We ran DFT-PBEsol on ScInGaAl2N5 (Cm, No. 8) and found that its crystallographic density D_x is 4.798 g/cm^3, its average nearest-neighbor distance ⟨d_NN⟩ is 1.944 angstrom, its a-axis length is 17.18 angstrom, its unit cell dimension b is 3.251 angstrom, its unit cell dimension c is 4.541 angstrom and its conventional unit cell angle β is 105.3 °.

When Se replacing Te (Se_Te) (next to 1 La and 4 Lu) in a sheet of LuLaTe6 (biaxial strain ε_∥ = +2.4%, Se doping level 16.7%) is calculated with DFT-PBEsol, the a-axis length is 4.410 angstrom, the thickness t measured between outermost atomic centres is 8.749 angstrom, the average distance from the dopant site to its 5 nearest neighbors is 3.173 angstrom and the change in the in-plane area per atom is 0.000 %.

When a sheet of PtZnO2 (P4/nmm, No. 129) (2L) is calculated with HSE06@PBE, the E_vac − E_VBM is 6.75 eV.

We ran DFT-PBE on the (111) surface of diamond cubic Si (Fd-3m) (15.8 Å film, hydrogen-capped) and found that its conduction band minimum below the vacuum level is 3.83 eV.

When Mo substituting for Os in orthorhombic OsB2 (Pmmn) (1 in 8) is calculated with DFT-PBEsol, the substitution energy E_sub is -0.93 eV.

When the (11-20) facet of CoAgSi4 (R-3m, No. 166) (5.7-Å-thick slab) is calculated with DFT-PBEsol, the DOS near E_F (about ±0.2 eV) is 0.443 states/eV per atom.

Measurements on TaS2 (P63/mmc) find a work function of 5.6 eV. When a sheet of 2H-tantalum disulfide (2L) is calculated with vdW-DF-C09, the vacuum work function is 6.13 eV.

We ran DFT-PBEsol on Li2NbO2 (P-3m1, No. 164) and found that its a-axis length is 2.945 angstrom, its unit cell dimension c is 5.882 angstrom, its crystallographic density D_x is 5.217 g/cm^3, its average nearest-neighbor distance ⟨d_NN⟩ is 1.908 angstrom and its average nearest-neighbor distance around Nb (CN = 6) is 2.290 angstrom.